First-principles data

1. 3C-SiC [F-43m]: PET-OMAD-S (machine-learned potential) V/N 10.3 A^3/atom [experiment: volume 10.35 Å³/atom (diffraction)]
2. NaInO2 [P63/mmc]: r²SCAN (remark: doubtful) harmonic mean of the directional hole effective masses 2.024 m_e